First-principles data

HLE16 predicts that RbTlO (space group No. 12) has a theoretical minimum direct energy gap of 2.610 eV.
rev-vdW-DF2 predicts that a freestanding sheet of GeSb2Te4 (space group No. 55) (1 layer thick) has a theoretical minimum direct energy gap of 0.892 eV.
HSE06 gives Sc4TiO4Se4 (110) (space group No. 12) (10.1 Å thick layer) a theoretical minimum direct energy gap of 1.366 eV.
OFR2 gives HfSiC2 (010) (space group No. 26) (18.6 Å thick layer) a theoretical minimum direct energy gap of 0.395 eV.
PBE0@PBE gives vacancy-ordered double perovskite Cs2TeCl6 (111) (18.1 Å thick layer) a theoretical minimum direct energy gap of 4.272 eV.
HSE06@PBE predicts that a sheet of Sb4Se3Te3 (space group Cm) (2 layers) has a theoretical minimum direct energy gap of 0.633 eV.
HSE06 gives MgCd2O3 (010) (space group No. 9) (5.2 Å thick layer) a theoretical minimum direct energy gap of 2.715 eV.
HSE06 gives ordered Mg0.25Cd0.75S0.5Se0.5 (11-20) (space group No. 160) (4.2 Å thick layer) a theoretical minimum direct energy gap of 3.204 eV.
r2SCAN predicts that MgCdHgTe3 (010) (space group No. 8) (6.9 Å thick layer) has a theoretical minimum direct energy gap of 1.904 eV.
optB88-vdW gives ordered Ba0.5Sr0.5ZnSn (11-20) (space group No. 164) (4.6 Å thick layer) a theoretical minimum direct energy gap of 0.401 eV.
HISS+SOC gives ordered PbS0.25Se0.5Te0.25 (space group No. 123) (remark: doubtful: the gap is so narrow that the bands may be crossed or inverted) a theoretical minimum direct energy gap of 0.064 eV.
HSE06 predicts that a (110) film of Al2SbBi (about 9 Å thick, with P for the outermost Bi) has a theoretical minimum direct energy gap of 1.460 eV.
HISS gives Sn2Zr3Se8 (space group No. 12) a theoretical minimum direct energy gap of 1.708 eV and a hole effective mass mh* harmonically averaged over directions of 0.488 m₀.
HSEsol gives AgCuHgSiS4 (space group I-4) a theoretical minimum direct energy gap of 1.401 eV.
r2SCAN predicts that ordered Mg0.4Hg0.2Zn0.4Te (space group No. 44) has a theoretical minimum direct energy gap of 1.403 eV.
HSE12 predicts that KScO2 (11-20) (space group No. 194) (4.8 Å thick layer) has a theoretical minimum direct energy gap of 3.576 eV.
HSE06 gives SrOsO3 (001) (space group No. 12) (12.3 Å thick layer) a theoretical minimum direct energy gap of 0.667 eV.
PBEsol predicts that Cs2CeCl6 (0001) (space group No. 164) (18.0 Å thick layer) has a theoretical minimum direct energy gap of 1.762 eV.
HISS gives ceria (CeO2) (space group Fm-3m) a theoretical minimum direct energy gap of 4.452 eV. When it is measured, the smallest direct gap is 3.37 eV (fluorite, powder, diffuse reflectance).
r2SCAN predicts that Sr3SiCl2 (space group No. 71) has a theoretical minimum direct energy gap of 0.338 eV.
SCAN+rVV10 gives GaMoO4F (space group P4/nmm) a theoretical minimum direct energy gap of 3.460 eV.
HSE12s predicts that ordered RbCl0.8I0.2 (100) (space group No. 12) (20.5 Å thick layer) has a theoretical minimum direct energy gap of 4.003 eV.
sX-LDA predicts that Cd2ZnSeTe2 (010) (space group No. 36) (3.8 Å thick layer) has a theoretical minimum direct energy gap of 2.424 eV.
r2SCAN+rVV10 gives Na4InBr5 (space group I4/m) a theoretical minimum direct energy gap of 2.822 eV.